Computed values

| compound | space group | case | theory | average volume per atom [Å^3/atom] | expt. |
|---|---|---|---|---|---|
| cadmium iodide CdI₃ | C2 | +0.8% biaxial strain parallel to (100) | DFT (r2SCAN) | 46.2 | - |
| FeMnO3 | P21/m | - | MACE-MPA-0 (machine-learned potential) | 11.4 | - |
| tantalum iron phosphide Ta₄FeP | P4/mcc | +2.4% biaxial strain parallel to (001) | SevenNet-l3i5 (machine-learned potential) | 16.0 | - |
| Heusler LuNi₂Sn | - | - | CHGNet 0.3.0 (machine-learned potential) | 16.5 | volume 15.97 Å³/atom (diffraction) |
| Fe-Ru-Pd compound FeRuPd₂ | P3m1 | - | DFT (PBEsol) | 13.4 | - |
| Ga₇N₃Sb₂As₂ | P1 | - | DFT (PBEsol) | 18.1 | - |
| Zr₂Ti₂CN₃ | R3m | -1.2% axial strain in the [0001] direction | DFT (PBEsol) | 10.7 | - |
| Sc-Ru-Pt compound Sc₆Ru₃Pt₂ | Immm | - | hybrid DFT (HSE06) | 17.9 | - |
| tetragonal dimolybdenum boride | - | +0.5% axial strain in the [001] direction | DFT (r2SCAN) | 12.2 | unstrained Mo2B (I4/mcm): volume 12.15 Å³/atom (diffraction) |
| zinc silicon phosphide | Pna2₁ | -0.75% axial strain in the [100] direction | DFT (PBEsol) | 18.7 | - |
| MnNi7 | Im-3m | - | PET-OMat-S (machine-learned potential) | 11.1 | - |
| In₃Ga₄BSb₈ | P3m1 | - | DFT (PBEsol) | 29.4 | - |